Calculated properties

Q: What does DFT-PBEsol give for MgHgGe2As3P [P1]?
A: The Hill shear modulus is 28.00 GPa, the Young's modulus (Voigt–Reuss–Hill average) is 72.90 GPa, the Poisson's ratio (Voigt–Reuss–Hill average) is 0.302, the longitudinal sound velocity v_l (polycrystalline) is 4.272 km s⁻¹ and the v_t (polycrystal) is 2.276 km s⁻¹.

Q: What does DFT-PBEsol give for Cs2Ag2SiC3 [Pmm2] (remark: doubtful: the cell and its end members may not have kept one structure)?
A: The energy of mixing ΔE_mix (reference states: CsAgC2 and CsAgSi2, both in space group P42/mmc) is 134.5 meV/atom.

Task: estimate the DFT-r2SCAN result for MoHf2 [Cmcm] (+2% axial strain in the [010] direction) (remark: without LO-TO splitting).
Answer: ω_max(Γ) 188 cm-1

Q: What does DFT-HSE06 give for high-pressure clinoenstatite (MgSiO3) ((001)-plane biaxial strain: -2.25%, cell clamped out of plane) (remark: without LO-TO splitting)?
A: The ω_max(Γ) is 1107 cm-1.
In experiments on unstrained MgSiO3 (R-3), the highest zone-centre phonon is 802 cm⁻¹ (powder, 293 K, Raman spectroscopy).

Task: estimate the HISS result for Mg3Ba3Sb2AsH3 [R3].
Answer: electron effective mass 0.35 m_0

Q: What does DFT-PBEsol give for MgRbSbI6 [P312] (pressure: 4 GPa) (remark: without LO-TO splitting)?
A: The ω_max(Γ) is 257 cm-1.

Task: estimate the HSEsol result for CuW2Ta3 [P4/mmm].
Answer: mean atomic volume 16.0 Å³ per atom

Q: What does revTPSS give for PbRbSbBr4Cl2 [C2]?
A: The calculated energy band gap is 2.90 eV.

Task: estimate the HISS result for Ga2Ag2TeSe3 [C2].
Answer: mean atomic volume 26.1 Å³ per atom

Task: estimate the DFT-PBEsol result for LuYNaF7 [Amm2] (remark: without LO-TO splitting).
Answer: ω_max(Γ) 523 cm-1

Task: estimate the PET-OMat-S (machine-learned potential) result for Cs2SeS2 [Cmc21].
Answer: Hill shear modulus 5.49 GPa, Young's modulus (Voigt–Reuss–Hill average) 14.09 GPa, Poisson's ratio (Voigt–Reuss–Hill average) 0.284, longitudinal sound velocity v_l (polycrystalline) 2.242 km s⁻¹, v_t (polycrystal) 1.231 km s⁻¹ and Debye characteristic temperature from elastic data 122.1 K

Q: What does DFT (LDA) give for AlIn2P2As [Cm]?
A: The harmonic average of the effective mass of holes over crystal directions is 0.154 m_0.